Formula & Symmetry & System & Method & Remark & Result & experimental value \\
\hline
In3Ga2AsSb4 & R3m & - & GGA-PBE & without LO-TO splitting & top optical phonon 222 cm-1 & - \\
TiS & P-6m2, No. 187 & - & GGA-PBE & - & volume 14.9 Å³/atom & TiS (R-3m): volume 14.86 Å³/atom (diffraction) \\
AlB3N4 & - & 2D slab & rVV10 & doubtful: it includes the strain energy of another functional's geometry & energy of mixing from BN and AlN as such sheets 262.7 meV/atom & - \\
Ge3Si & P-4m2 & neutral Si vacancy, 32-atom cell, Ge-rich & GGA-PBE & - & defect formation energy 2.65 eV & - \\
Fe5Rh2Pd3 & P4/mmm, No. 123 & - & GGA-PBE & - & volume 13.7 Å³/atom & - \\
Ti2TaW3 (11-20) surface & P3m1, No. 156 & 6.7 Å film & GGA-PBEsol & - & density of states within about 0.2 eV of the Fermi level 1.248 states/eV per atom & - \\
rock-salt YSb & Fm-3m, No. 225 & - & GGA-PBE & doubtful: it includes the strain energy of another functional's geometry & energy of formation -1.18 eV/atom & formation enthalpy -50 kcal/mol (NaCl type) \\
Pt & Fm-3m & (111) surface, 20.5 Å film & GGA-PBE & doubtful: it includes the strain energy of another functional's geometry & surface energy 1.46 J/m2 & Pt (Fm-3m): mean surface energy 2.28 J/m² (at the melting point) \\
CoPd2Ni & Pmmm, No. 47 & - & PET-OMat-S (machine-learned potential) & - & lowest optical phonon at the zone centre (negative if imaginary) 96.27 cm⁻¹ & - \\
CaPd2As2 (100) surface & I4/mmm, No. 139 & 6.5 Å film & revPBE & doubtful & density of states within about 0.2 eV of the Fermi level 0.405 states/eV per atom & - \\
ZrN & P6_3/mmc, No. 194 & P(N), 25% P & GGA-PBEsol & - & density of states within about 0.4 eV of the Fermi level 0.238 states/eV per atom & - \\
α-MoTe2 & - & 2D slab, 3 layers & GLLB-SC & doubtful & hole mass (harmonic mean over directions) 2.057 m_e & - \\
MoSTe & - & 2D slab & LDA (VWN) & - & hole mass (harmonic mean over directions) 6.528 m_e & - \\
Al5GaN6 & P31m, No. 157 & - & PET-MAD-S 1.6 (machine-learned potential) & - & volume 10.6 Å³/atom & - \\
Ni2RhTe4 & C2/m, No. 12 & - & LAK & - & computed band gap 0.00 eV & - \\
PtCu4 (001) surface & Immm, No. 71 & 6.6 Å film & GGA-PBE & - & work function 4.43 eV & - \\
LaTaO4 & C2/c, No. 15 & - & PBE0@PBE & - & computed smallest direct gap 6.795 eV & - \\
Ir3RhAs4I4 & - & 2D slab & GGA-PBE & doubtful: the cell and its end members may not have kept one structure & energy of mixing from RhAsI and IrAsI as such sheets -8.423 meV/atom & - \\
AlGa2As3 (010) surface & Cmc2_1, No. 36 & 3.5 Å film & r²SCAN & - & mean distance to the nearest neighbour 2.395 Å; distance between the film's outermost nuclei 1.719 Å; shortest distance between two atoms 2.394 Å & - \\
MnP-type NiSi & Pnma & (001) surface, 8.3 Å film & GGA-PBE & - & surface energy 1.88 J/m2 & - \\
CoPdNi (110) surface & I4mm, No. 107 & 7.3 Å film & GGA-PBEsol & - & computed band gap 0.00 eV & - \\
MgPb3O4 & P4mm, No. 99 & neutral V(Pb) (site 1 of 3), 32-atom cell, from the pure elements & rev-vdW-DF2 & - & defect formation energy 4.11 eV & - \\
MgZn2O3 & P3m1 & - & r²SCAN & - & lattice constant a 3.225 Å; lattice constant c 7.865 Å; density 4.761 g/cm³; mean distance to the nearest neighbour 1.968 Å; mean distance from Zn to its 4 nearest neighbours 1.976 Å & - \\
bcc Li & - & - & MEAM (force field) & - & shear modulus (Hill average) 10.17 GPa; Young's modulus (Hill average) 25.08 GPa; elastic constant C11 23.15 GPa; elastic constant C12 11.89 GPa; elastic constant C44 15.11 GPa; Poisson's ratio (Hill average) 0.233 & shear modulus 4.2 GPa (β (bcc, A2)), Young's modulus 10.7 GPa (298 K, Hill average of elastic constants measured by nanoindentation), C11 13.5 GPa (bcc, 298 K), C12 11.3 GPa (single crystal, 298 K), C44 8.78 GPa (bcc, single crystal, 298 K), Poisson's ratio 0.362 \\